formula & space group & system & experiment & theory & calculated band gap [eV] \\
\hline
ZnO & P42/mnm & - & ZnO (phase not stated): band gap 3.35 eV (bulk, listed as optical band gap) & DFT-PBE & 0.8 \\
trigonal Ba$_{2}$SrTi$_{3}$O$_{9}$ & P-3m1, No. 164 & - & - & DFT-HSE06 & 3.3 \\
hexagonal Zr$_{2}$N$_{2}$S & P6$_{3}$/mmc, No. 194 & (11-20) slab, film 5.4 angstroms in thickness & Zr2N2S (P63/mmc): optical gap 2.9 eV (film, nanostructure, 99 nm, ellipsometry) & DFT (LDA) & 1.3 \\
orthorhombic MoPt & Pmma, No. 51 & - & - & PBE+rVV10L & 0.0 \\
rhombohedral Li$_{2}$HCl & R-3m, No. 166 & (10-10) slab, film 5.8 angstroms in thickness & - & HSE06@PBE & 4.9 \\
monoclinic GaIn$_{3}$O$_{6}$ & Pm, No. 6 & - & - & DFT-PBE & 0.9 \\
monoclinic LuTaO$_{4}$ & Pc, No. 7 & - & - & PBE+rVV10L & 3.7 \\
monoclinic Mg$_{2}$GeSnN$_{4}$ & Pc, No. 7 & - & - & PBE0@PBE & 3.6 \\
monoclinic Sc$_{3}$AlIn$_{2}$N$_{6}$ & C2/m, No. 12 & - & - & DFT (LDA) & 1.5 \\
triclinic Y$_{2}$Sc$_{6}$AlInN$_{10}$ & P1, No. 1 & - & - & DFT (LDA) & 0.4 \\
anatase TiO2 & I41/amd & - & band gap 3.2 eV (anatase, bulk) & r²SCAN+rVV10 & 2.5 \\
AgCuNiSn & - & film, in (110) orientation,, slab thickness of about 9 Å & - & DFT-PBEsol & 0.0 \\
cubic Al$_{4}$As$_{3}$N & Pm-3m, No. 221 & - & - & PW91 & 0.0 \\
orthorhombic TiPtSi & Pnma, No. 62 & (001) slab, film 14.8 angstroms in thickness & - & DFT-PBE & 0.0 \\
orthorhombic SnO & Pmn2$_{1}$, No. 31 & ultrathin sheet, number of layers: 4 & SnO (P4/nmm): optical gap 4.2 eV (nanostructure, 1 layer, electron energy-loss onset) & r²SCAN+rVV10 & 1.9 \\
cubic FeNi & Pm-3m, No. 221 & - & - & WC & 0.0 \\